DFT results

Task: estimate the hybrid DFT (HSE06) result for Ta2Cd (Fmmm).
Answer: computed band-gap energy 0.00 eV

Task: estimate the hybrid DFT (HSE06) result for Ag6GeSO8 (I41/amd).
Answer: computed band-gap energy 0.79 eV

Q: What does hybrid DFT (HSE06) give for Bi2TaVO8 (P2/c)?
A: The computed band-gap energy is 3.79 eV.

Q: What does DFT (PBEsol) give for WPtNi4Si6 (P4mm)?
A: The computed band-gap energy is 0.00 eV.

Q: What does hybrid DFT (HSE06) give for Y5O7 (C2/m) (+1.5% uniaxial strain along [010])?
A: The computed band-gap energy is 0.00 eV.

Q: What does r2SCAN-L give for NiZn7 (Fm-3m) (-3.6% biaxial strain in the (111) plane, other dimensions held)?
A: The computed band-gap energy is 0.00 eV.

Q: What does r2SCAN0 give for MnBeSe2 (P-4m2) (spins up-up-down)?
A: The computed band-gap energy is 3.51 eV.

Task: estimate the B1WC result for VS2H (R3m) (+3% uniaxial strain along [1-100], other dimensions held).
Answer: computed band-gap energy 1.80 eV

Task: estimate the hybrid DFT (HSE06) result for Y3GaO6 (Cmc2_1) (+2.4% uniaxial strain along [100], other dimensions held).
Answer: computed band-gap energy 5.29 eV
In the lab, unstrained Y3GaO6 (Cmc21) shows a band gap of 5.49 eV (powder, UV-visible absorption).

Q: What does hybrid DFT (HSE06) give for SrMnSO6 (P312)?
A: The computed band-gap energy is 3.73 eV.

Task: estimate the DFT (PBEsol) result for CsErO2 (R-3m) (on the lattice of CsScO2).
Answer: computed band-gap energy 0.43 eV

Q: What does HSE12 give for iron tetraphosphide (C222_1)?
A: The computed band-gap energy is 2.17 eV.
Experiment gives FeP4 (monoclinic, P21/c) a band gap of 0.32 eV (300 K, thermal gap, twice the resistivity activation energy, resistivity vs temperature).